Q: What does PBE give for trigonal HfZr3Mo2N6 (P-3m1)?
A: The calculated energy gap is 0.00 eV.

Q: What does PBE give for orthorhombic FeNiB2 (Pmc21) (-0.75% strain applied along the [100] axis)?
A: The V/N is 7.9 Å^3/atom.

Q: What does GFN1-xTB (tight binding) give for monoclinic Si5Ge7 (C2)?
A: The G_VRH is 37.89 GPa, the E_VRH is 94.26 GPa, the ν_VRH is 0.244, the empirical-model Hv is 5.721 GPa, the polycrystalline longitudinal elastic wave velocity vl is 5.165 km s⁻¹ and the shear sound speed (polycrystalline) is 3.006 km s⁻¹.

Q: What does PET-OMat-S (machine-learned potential) give for MgH2 (Pa-3)?
A: The V/N is 9.4 Å^3/atom.
Measurements on MgH2 (P42/mnm) find a volume of 10.27 Å³/atom (diffraction).

Q: What does PET-OMat-S (machine-learned potential) give for monoclinic TaNb3VN5 (Cm) (biaxial ε∥ = -3.6%, (001) plane)?
A: The V/N is 10.1 Å^3/atom.

Q: What does PET-OMat-S (machine-learned potential) give for trigonal RbAu3Se2 (P-3m1) (biaxial ε∥ = +2.4%, (0001) plane)?
A: The total energy per atom referenced to zero strain is 1.329 meV per atom and the mean in-plane stress (negative in compression) is 0.276 GPa.

Q: What does LDA give for ScIn2GaO6 (R3) (-2.4% uniaxial strain along [11-20])?
A: The total energy per atom referenced to zero strain is 4.445 meV per atom and the uniaxial normal stress (compression negative) is -4.925 GPa.

Q: What does MACE-MPA-0 (machine-learned potential) give for tetragonal PbZrTe3 (P4mm) (remark: doubtful: it relaxed to a cell whose proportions differ from the given one's by over 8%)?
A: The V/N is 38.4 Å^3/atom.

Q: What does PBE give for rhombohedral LiSbTi2S6 (R3) (+0.75% strain applied along the [0001] axis)?
A: The average transverse strain is -0.231 %.

Q: What does GFN1-xTB (tight binding) give for tetragonal CoNi3Si8 (I4/mmm)?
A: The V/N is 14.5 Å^3/atom.

Task: estimate the PBE+D3 result for PbSnCl6 (R3).
Answer: directionally averaged hole effective mass (harmonic mean) 2.289 m₀, G_VRH 4.81 GPa, E_VRH 12.81 GPa, C11 21.44 GPa and C12 13.56 GPa

Q: What does PBE+U give for Fe3N4 (Fd-3m) (on the lattice of Fe3O4)?
A: The magnetic moment is 0.36 μB per atom.

Q: What does PBEsol give for orthorhombic MgGeN2 (Pna21)?
A: The average electron effective mass is 0.24 m₀.

Q: What does r2SCAN give for tetragonal Cs2MnCoF6 (P4/mmm)?
A: The largest local magnetic moment (spin contribution) is 4.630 Bohr magnetons.

Task: estimate the MACE-MPA-0 (machine-learned potential) result for monoclinic PdPtSi2 (P21/m).
Answer: heat of formation -0.63 eV per atom

Task: estimate the HSE06 result for Pb2HfRuO6 (P4/mmm) (at 9 GPa) (remark: doubtful: the cells may be in different spin or electronic states, so their differences needn't come from the stated change).
Answer: magnetic moment 0.20 μB per atom

Q: What does PBE give for Au2CuInSn (P3m1) (-3% biaxial strain in the (11-20) plane)?
A: The V/N is 20.3 Å^3/atom.

Q: What does PBE+D3(BJ) give for trigonal Te (P3221)?
A: The V/N is 32.1 Å^3/atom.
Experiment gives it a volume of 33.77 Å³/atom (diffraction).

Task: estimate the revPBE+D3(BJ) result for wurtzite CdS (P63mc).
Answer: V/N 25.0 Å^3/atom
In experiments on it, the volume is 25.12 Å³/atom (diffraction).

Task: estimate the PW91 result for Pb7GeO8 (Cm) (remark: doubtful: it includes the strain energy of another functional's geometry).
Answer: heat of formation -1.07 eV per atom

Q: What does PET-OMat-S (machine-learned potential) give for rhombohedral NbGe2Sb (R3m) (remark: doubtful: it relaxed to a cell whose proportions differ from the given one's by over 8%)?
A: The V/N is 21.3 Å^3/atom.

Q: What does PBEsol give for a 2D sheet of SnTe5?
A: The heat of formation is 0.13 eV per atom.

Q: What does PBEsol give for orthorhombic SrCaZrPtO6 (Pmmm)?
A: The heat of formation is -2.42 eV per atom.

Task: estimate the r2SCAN result for monoclinic GeBiSbTe4 (C2/m) (biaxial ε∥ = -0.5%, (010) plane).
Answer: V/N 30.6 Å^3/atom

Task: estimate the PBE result for InGa2Al2P5 (Imm2).
Answer: heat of formation -0.45 eV per atom

Q: What does HSE06+D3(BJ) give for orthorhombic ZnGeCS (Pmm2)?
A: The calculated energy gap is 1.08 eV.

Q: What does PBE give for tetragonal MoCoNi (I4mm)?
A: The DOS(EF) is 1.102 states/eV per atom, the average electron speed at the Fermi level is 3.172 10⁵ m/s, the spin polarisation in the vicinity of the Fermi level is -29.18 % and the largest local magnetic moment (spin contribution) is 0.968 Bohr magnetons.

Q: What does PET-OMat-S (machine-learned potential) give for hexagonal ZrIr6Ge3Si3 (P-6m2)?
A: The heat of formation is -0.31 eV per atom.

Task: estimate the MACE-MPA-0 (machine-learned potential) result for monoclinic Ga3InSb4 (Cm).
Answer: V/N 31.3 Å^3/atom

Task: estimate the PBE+U result for Ba2Sc2CoO6 (Fmmm).
Answer: heat of formation -3.09 eV per atom

Task: estimate the PBE result for orthorhombic MoPAs (Cmc21) (+2.4% strain applied along the [100] axis).
Answer: V/N 16.2 Å^3/atom

Q: What does PBE+D3(BJ) give for monoclinic W2MoReSe8 (Pm)?
A: The V/N is 20.2 Å^3/atom.